Computed values

compound & symmetry & method & result & experimental value \\
\hline
InNaCl$_2$F$_2$ & P2/c & HSE06 & computed bandgap 5.0 eV & - \\
Ga$_3$PSe$_3$ & Pmn2$_1$ & r2SCAN & hull distance 6 meV/atom; atomisation energy per atom 3.43 eV per atom; volumetric mass density 4.77 g/cc & - \\
Hf3Zr2Al & Cmmm & r2SCAN & formation energy per atom -0.1 eV per atom & - \\
PbCdMn2Br8 & P2/m & r2SCAN+U+rVV10 shifted to the HSE06 gap & absorption threshold for vertical transitions at α = 1 μm⁻¹ 3.78 eV; computed absorption threshold measured from the band-gap energy 0.42 eV; absorption threshold for vertical transitions at α = 10 μm⁻¹ 4.25 eV; absorption coefficient at 589 nm from direct transitions 0.00 per μm; photovoltaic efficiency limit of a 0.5 μm film from direct optical transitions 0.3 % & - \\
chromium manganese carbide Cr$_2$Mn$_{21}$C$_6$ & P1 & r2SCAN & formation energy per atom 0.0 eV per atom & - \\
C$_{15}$H$_{15}$FN$_2$OS & Cc & r2SCAN+rVV10 & average partial charge on carbon by Bader partitioning 0.17 e; average partial charge on hydrogen by Bader partitioning 0.12 e; average partial charge on oxygen by Bader partitioning -1.26 e; average partial charge on nitrogen by Bader partitioning -1.31 e; average partial charge on sulfur by Bader partitioning 0.17 e; average partial charge on fluorine by Bader partitioning -0.69 e & - \\
nickel indium phosphide Ni$_2$InP & Pmmn & r2SCAN & In NQCC (absolute value) 50.6 MHz; position of the highest-frequency peak in the indium NQR spectrum 8.10 MHz; P-site V$_{zz}$ 2.96 ×10²¹ V/m²; EFG asymmetry parameter η at the P site 0.10 & - \\
Y-Pd-Al compound YPd$_4$Al$_8$ & I4/mmm & r2SCAN & Pd–Al nearest-neighbor distance 2.59 Å; Al–Al nearest-neighbor distance 2.67 Å; Y–Al nearest-neighbor distance 3.06 Å & - \\
GeSe$_2$O$_6$ & P2$_1$/c & HSE06 & computed bandgap 5.8 eV & band gap = 5.27 eV (powder, optical diffuse reflectance) \\
calcium tin selenide CaSn$_5$Se$_6$ & C2/m & r2SCAN+rVV10 & electron effective mass for density of states calculations 0.19 m₀; N$_c$ at room temperature 2.1e+18 cm⁻³; energy separation between the two lowest conduction bands 0.64 eV; hole eff. mass 0.16 m₀; valence band DOS mass 0.20 m₀; effective valence band density of states (300 K) 2.3e+18 cm⁻³ & - \\
Ag3RuO4 & P4122 & r2SCAN & m$_h$* (ab plane) 15 m₀; m$_h$* along c 3.6 m₀ & - \\
sodium lithium protactinium chloride NaLiPaCl$_6$ & P$\bar{3}$1c & r2SCAN+rVV10 shifted to the HSE06 gap & absorption threshold for vertical transitions at α = 1 μm⁻¹ 3.47 eV; computed absorption threshold measured from the band-gap energy 0.04 eV; absorption threshold for vertical transitions at α = 10 μm⁻¹ 6.67 eV; absorption coefficient at 589 nm from direct transitions 0.00 per μm; photovoltaic efficiency limit of a 0.5 μm film from direct optical transitions 0.3 % & - \\
manganese antimonide MnSb$_3$ & Pnma & r2SCAN & Mn–Sb nearest-neighbor distance 2.75 Å & - \\
titanium tantalum gold carbide Ti$_2$TaAuC & P4/mmm & r2SCAN & volume 15 Å³ per atom & - \\
La-Co-In compound La$_9$Co$_2$In$_3$ & P$\bar{3}$m1 & r2SCAN & average partial charge on lanthanum by Bader partitioning 0.93 e; average partial charge on cobalt by Bader partitioning -1.37 e; average partial charge on indium by Bader partitioning -1.89 e & - \\
Zr-Rh-Pd-Al compound Zr$_3$Rh$_2$PdAl$_3$ & P$\bar{6}$2m & r2SCAN & formation energy per atom -0.9 eV per atom & - \\